First-principles data

Formula & Symmetry & Method & Formation energy from the elements [eV atom⁻¹] & observed \\
\hline
tetragonal PdBi$_{2}$ & - & r²SCAN+rVV10 & -0.17 & - \\
Sc$_{3}$Sn & #221 & DFT (r2SCAN) & -0.50 & - \\
CsLaZnTe$_{3}$ & #63 & DFT-PBEsol & -1.11 & - \\
TiTcSi & #129 & DFT (r2SCAN) & -0.51 & - \\
BaSrFe$_{2}$O$_{5}$ & #5 & r²SCAN+rVV10 & -2.37 & - \\
VReCl$_{6}$ & #162 & hybrid DFT (HSE06) & -1.24 & - \\
KCrS2 & R-3m & DFT-PBE & -0.95 & - \\
Mn$_{2}$O$_{3}$ & #43 & r²SCAN+U & -1.95 & Mn2O3 (phase not stated): formation enthalpy -971 kJ/mol (298 K) \\
Cs2NiSnCl6 & R-3m & r²SCAN+rVV10 & -1.67 & - \\
ZrRu2B & Fm-3m & DFT (r2SCAN) & 0.02 & - \\
RbBF4 & I-4 & r²SCAN+rVV10 & -3.26 & RbBF4 (Pnma): formation enthalpy -1880 kJ/mol (298.15 K, National Bureau of Standards critical evaluation of thermochemical measurements) \\
SmIrAl$_{4}$Si$_{2}$ & #123 & DFT-PBE & -0.58 & - \\
Au$_{3}$Al$_{4}$ & #220 & DFT-PBE & -0.31 & - \\
SiB$_{6}$O$_{11}$ & #5 & DFT (r2SCAN) & -2.59 & - \\
SbP$_{2}$Se$_{3}$Cl$_{3}$ & #157 & r²SCAN+rVV10 & -0.47 & - \\
MgHfPt$_{2}$Sb$_{2}$ & #122 & DFT-PBE & -0.84 & - \\
ThNi2H2 & P6/mmm & DFT (r2SCAN) & -0.39 & - \\
PbF$_{2}$ & #92 & DFT-PBE & -2.33 & PbF2 (phase not stated): formation enthalpy -664 kJ/mol (298 K) \\
SbTe$_{4}$SI$_{3}$ & #11 & r²SCAN+D4 & -0.16 & - \\
Ca$_{2}$Mn$_{3}$Nb$_{2}$O$_{12}$ & #146 & DFT (r2SCAN) & -2.69 & - \\
AgAlSi2O6 & Fmm2 & DFT (r2SCAN) & -2.62 & - \\
BaMg2Ga2N4 & P4/m & DFT (r2SCAN) & -0.80 & - \\
EuRh$_{3}$B$_{2}$ & #191 & DFT (r2SCAN) & -0.68 & - \\
Na$_{2}$PdO$_{2}$ & #71 & r²SCAN+rVV10 & -1.25 & - \\
Ni2TaGa & Fm-3m & DFT (r2SCAN) & -0.37 & - \\
Li4TeO5 & P-1 & DFT (r2SCAN) & -1.91 & - \\
RbCdAs & P-6m2 & HSEsol & -0.44 & - \\
Co$_{3}$Ni$_{2}$Pt & #189 & DFT (r2SCAN) & -0.04 & - \\
K$_{2}$NiAlF$_{6}$ & #139 & r²SCAN+U & -3.03 & - \\
Ta$_{4}$GeAs$_{3}$ & #25 & DFT (r2SCAN) & -0.49 & - \\
GaTaO4 & C2/m & r²SCANh & -2.70 & - \\
K$_{2}$MgPuO$_{6}$ & #225 & DFT (r2SCAN) & -2.24 & - \\